Simulation summary

monoclinic WO<sub>2</sub>Cl<sub>2</sub> [#9]
functional: r²SCAN+D4
computed E<sub>P</sub> at the smallest direct gap: 0.06 eV

CaPtAs [I41md]
functional: r²SCAN
atomic volume: 21.3 Å³ per atom

ZrTaO3(BO3) [R3]
functional: r²SCAN+rVV10
formation energy: -3.10 eV per atom

Pd2TeSe [P-6m2]
functional: GGA-PBEsol
formation energy: -0.33 eV per atom

trigonal Ca<sub>3</sub>Al<sub>2</sub>Si<sub>4</sub> [#164]
functional: r²SCAN
atomic volume: 21.7 Å³ per atom

hexagonal B<sub>2</sub>As<sub>4</sub>O<sub>9</sub> [#173], gap: G0W0
functional: the Bethe-Salpeter equation (on r²SCAN's bands)
S<sub>1</sub> exciton binding energy (BSE): 1.070 eV
energy of the first bright exciton relative to the lowest singlet exciton: 182 meV
energy of the first non-dark singlet exciton relative to the lowest singlet: 182 meV
total oscillator strength of the lowest bright exciton: 3.14 per nm³
first bright exciton's oscillator strength in its most strongly absorbed polarisation: 4.7 per nm³
E(S<sub>1</sub>) − E(T<sub>1</sub>): 558.9 meV

monoclinic KAlF<sub>4</sub> [#14]
functional: r²SCAN
atomic volume: 12.9 Å³ per atom
experiment: KAlF4 (P4/mbm): volume = 13.05 Å³/atom (diffraction)

orthorhombic Ca<sub>5</sub>Zn<sub>3</sub>Ga<sub>3</sub> [#38]
functional: r²SCAN+rVV10
formation energy: -0.41 eV per atom